1. CuGeAsS [Pmn21]: r2SCAN+rVV10 bulk modulus K 80 GPa
2. NaAg23S8F8 [P1, #1]: hybrid DFT (HSE06) theoretical minimum vertical gap between the valence and conduction bands 1.38 eV
3. barium molybdenum oxide Ba2MoO4 [I4/mmm, #139]: DFT (r2SCAN) atomic volume 15.7 Å³/atom
4. thorium ruthenium silicide ThRu2Si2 [I4/mmm, #139], (001) surface plane, a different cut: DFT (r2SCAN) workfunction 2.36 eV
5. intermetallic Ti3NiZn2 [P4mm, #99]: DFT (r2SCAN) bulk modulus K 134 GPa
6. V3GaC [Cmcm]: DFT (r2SCAN) theoretical density 6.49 g cm⁻³, formation energy with respect to competing phases 15 meV atom⁻¹, atomization energy per atom 5.38 eV per atom, DOS(EF) 0.54 per eV per atom
7. Zn2ScSbO6 [R3, #146]: DFT (r2SCAN) elongation of the equilibrium crystal shape 1
8. SrAu3Ge [P4/nmm]: DFT (r2SCAN) atomic volume 22.1 Å³/atom; vs measured: volume = 21.63 Å³/atom (295 K, diffraction)
9. strontium copper oxide SrCu2O2 [I41/amd, #141]: an optimally tuned hybrid with spin-orbit coupling theoretical Eg 3.70 eV; vs measured: band gap = 3.3 eV (tetragonal, direct)
10. ordered BeTe0.5Se0.5 [I-42d, #122]: HSE06+D3 E_f -0.67 eV per atom
11. copper zinc oxide Cu2ZnO4 [I41/amd, #141], (001) surface plane: r2SCAN+U+rVV10 surface formation energy 1.13 J m-2
12. molybdenum nickel phosphide Mo2Ni6P3 [Pmmn, #59]: DFT (r2SCAN) atomic volume 11.5 Å³/atom
13. bismuth germanate (Bi4Ge3O12) [I-43d, #220], (110) surface plane: DFT (r2SCAN) IP 6.62 eV
14. iron cobalt germanide Fe5Co4Ge [C2/m, #12]: DFT (r2SCAN) atomic volume 11.5 Å³/atom
15. intermetallic Th2HgPb5 [Pbam, #55], (201) surface plane: DFT (r2SCAN) workfunction 3.73 eV
16. Ag2CdSiTe4 [I-4, #82]: DFT (r2SCAN) optical dielectric constant calculated with r2SCAN 9.04